Simulation summary

Compound; Space group; System; experimental value; Method; Remark; Result
ZnBeS2; I-42d; -; -; HSE06; -; "calculated Eg (direct) 4.14 eV; theoretical density 3.41 g/cm3; energy above the convex hull of competing phases 18 meV atom⁻¹"
NiIr11PtCdSn12Bi2; R3m; -; -; r2SCAN; -; cell volume per atom 20.3 Å^3/atom
CuSn2Sb3; Cc; -; -; r2SCAN+rVV10; -; B0 52 GPa
cubic BaCuGa(210) slab; P213; -; -; r2SCAN; -; surface energy σ 0.82 J m-2
trigonal Pt2Ti4N3; P-3m1; -; -; PBEsol; -; "modulus of rigidity 120 GPa; Young's modulus 312 GPa"
Hf9C4N6; P-1; -; -; r2SCAN; -; formation energy -1.58 eV atom⁻¹
monoclinic CsBiO2; C2/c; -; -; r2SCAN; -; "theoretical density 6.32 g/cm3; energy above the convex hull of competing phases -16 meV atom⁻¹; cohesive energy per atom 3.62 eV atom⁻¹"
tetragonal CaSn2Te3; P4/mmm; -; -; HSE06; -; calculated band gap 0.47 eV
orthorhombic AuAs2; Pbcn; -; -; r2SCAN; -; calculated Eg (direct) 0.70 eV
CeHf3O8; P-1; (-112) surface; -; r2SCAN; -; surface energy σ 1.19 J m-2
magnesite (MgCO3); R-3c; -; volume 9.31 Å³/atom (diffraction); r2SCAN; -; cell volume per atom 9.3 Å^3/atom
cubic TlTaF6; Ia-3; -; -; r2SCAN; -; "Wulff shape elongation 1; flatness of the minimum-surface-energy crystal shape 1; weighted surface energy γ̄ (Wulff shape) 0.10 J m-2; E_form (5 nm NP) -3.186 eV atom⁻¹; equilibrium crystal shape (ECS) sphericity Ψ 0.90"
orthorhombic YHfTaO6; Pna21; -; -; HSE06; without LO-TO splitting; highest Γ-point phonon frequency 849 cm⁻¹
CsSc2ZrSbTe3; R3m; -; -; r2SCAN; -; "theoretical density 5.51 g/cm3; energy above the convex hull of competing phases 61 meV atom⁻¹; cohesive energy per atom 4.23 eV atom⁻¹; DOS at EF 0.13 per eV per atom"
monoclinic Zn5Ni24CrO30; C2/m; -; -; r2SCAN+U; -; theoretical density 6.76 g/cm3
monoclinic MgBeAl4Si2N8; Pm; interstitial Na (Na_i); -; r2SCAN, against HSE06's band edges; -; "depth of the donor charge transition level from the CBM 1.16 eV; defect acceptor level above the valence band edge 5.13 eV; ionization energy of the deepest defect level, measured from the nearer band edge 1.16 eV"
rhombohedral Mo24Se31; R3; -; -; r2SCAN; -; cell volume per atom 22.6 Å^3/atom
monoclinic GdZn7Ni11AlO32; Cm; -; -; r2SCAN+U; the magnetic order is undecided; "highest magnetic moment on any atom 6.78 Bohr magnetons; magnetization 0.16 T; energy gain of the FM state over the most stable alternative spin configuration 0.0 meV per magnetic atom"
tetragonal ZnGa2GeAs4; I-42m; -; -; G0W0 with spin-orbit coupling; -; calculated band gap 1.23 eV
triclinic Nb2KrF12; P-1; -; -; r2SCAN+rVV10; -; B0 13 GPa
hexagonal Sr3La2Pb3; P63/mcm; -; -; r2SCAN; -; cell volume per atom 38.1 Å^3/atom
perovskite BaZrS3; Pnma; -; band gap 1.96 eV (orthorhombic perovskite, single crystal, 80 K, photoluminescence); DD-r2SCANH with spin-orbit coupling; -; calculated band gap 1.93 eV
triclinic Bi2O2(SO3); P1; -; -; r2SCAN+rVV10; -; "theoretical density 7.82 g/cm3; energy above the convex hull of competing phases 106 meV atom⁻¹; cohesive energy per atom 4.18 eV atom⁻¹"
tetragonal TiVGe; I4/mmm; -; -; r2SCAN; -; B0 144 GPa